First-principles data

## Ga1 In1 Se2 (P-3m1), 2D sheet, 3 layers
r2SCAN+D4 results
computed smallest direct gap: 1.311 eV

## Sb4Ga2Se6Te3 (Cm), sheet, 2 layers
PBE+D3 results
computed smallest direct gap: 0.405 eV

## In1 N3 Sc2 (P-3m1), (10-10) slab, 14.0 Å film
r2SCAN results
computed smallest direct gap: 0.552 eV

## O2 Zr1, (100)-oriented slab, about 8 Å thick, with S for the outermost O
HSE06@PBE results
computed smallest direct gap: 3.126 eV

## As1 B1 (Fmm2), 2D sheet, 1 layer
HSE06 results
computed smallest direct gap: 1.204 eV
measured: bulk As1 B1 (F-43m): smallest direct gap = 4.12 eV (298 K, ellipsometry)

## Ga3AlN4 (P3m1)
PBE0@PBE results
computed smallest direct gap: 4.337 eV
measured: Ga3AlN4 (alloy, P63mc): band gap = 3.95 eV (film, 106 nm, 300 K, spectroscopic ellipsometry)

## Si2CGe (P3m1), (11-20) surface, 6.8 Å film
r2SCAN results
computed smallest direct gap: 0.684 eV

## monoclinic GaAlO3, (100) slab, 11.8 Å film
vdW-DF results
computed smallest direct gap: 3.074 eV
measured: GaAlO3 (alloy, R-3c): band gap = 6.45 eV (film, XPS energy-loss onset)

## In1 Te1 (R3m)
HSE06 results
computed smallest direct gap: 0.815 eV
measured: In1 Te1 (I4/mcm): band gap = 0.22 eV (polycrystal, optical absorption)

## W3S5Te (Cm), sheet, 2 layers
HSE06@PBE results
computed smallest direct gap: 1.719 eV

## Al2 As2 In1 P1 (I-4m2)
HSE06@PBE results
computed smallest direct gap: 2.020 eV

## Li3 P1 Se4 (I-42m), (100) slab, 6.0 Å film
HSE06 results
computed smallest direct gap: 2.897 eV

## HfTiO4 (Pc), (010) surface, 14.2 Å film
PBE results
computed smallest direct gap: 2.672 eV

## Cl1 In1, (001)-oriented slab, about 9 Å thick, with Au for the outermost In
r2SCAN results
computed smallest direct gap: 3.406 eV

## O2 Te1 (P43212), (001) slab, 9.3 Å film
HSE06@PBE results
computed smallest direct gap: 4.036 eV
measured: bulk O2 Te1 (alpha-O2 Te1 (paratellurite), P41212): smallest direct gap = 3.79 eV (powder, diffuse reflectance spectroscopy)

## Ga2 O3, (100)-oriented slab, about 12 Å thick, with Al for the outermost Ga
RPBE results
computed smallest direct gap: 2.805 eV